crystal	symmetry	theory	result	experiment
CsInTe₂	C2/c, monoclinic	B3LYP	lattice parameter a 12.916 Å; unit-cell edge length b 12.916 Å; lattice parameter c 18.597 Å; beta 100.02 deg	-
beta-FeSi₂	-	LAK	lattice parameter a 9.836 Å; unit-cell edge length b 7.733 Å; lattice parameter c 7.804 Å	a = 9.863, b = 7.791, c = 7.833 Å (diffraction, on the paper's own axes)
MnSO4	Cmcm	revPBE	lattice parameter a 5.385 Å; unit-cell edge length b 8.285 Å; lattice parameter c 7.089 Å	a = 5.267, b = 8.046, c = 6.848 Å (diffraction, on the paper's own axes)
YVO₄	I4₁/amd, tetragonal	RPBE	lattice parameter a 7.270 Å; lattice parameter c 6.358 Å	a = 7.144 Å (tetragonal)
LaAu	Pnma, orthorhombic	r2SCANh	lattice parameter a 7.702 Å; unit-cell edge length b 4.926 Å; lattice parameter c 5.835 Å	a = 7.605 Å (single crystal, 295 K, single-crystal X-ray diffraction, on the paper's own axes)
ε-FeSi	P213	BLYP	lattice parameter a 4.520 Å	a = 4.485 Å (cubic FeSi-type)
Ga4SnSe7	Pc	rev-vdW-DF2	lattice parameter a 7.644 Å; unit-cell edge length b 6.719 Å; lattice parameter c 13.134 Å; beta 107.03 deg	a = 7.577, b = 6.666, c = 13.023 Å (293 K, X-ray diffraction, on the paper's own axes)
Hg₃Se₂Br₂	C2/m, monoclinic	vdW-DF2	lattice parameter a 18.750 Å; unit-cell edge length b 9.830 Å; lattice parameter c 10.229 Å; beta 90.59 deg	a = 17.529, b = 9.408, c = 9.775 Å (on the paper's own axes)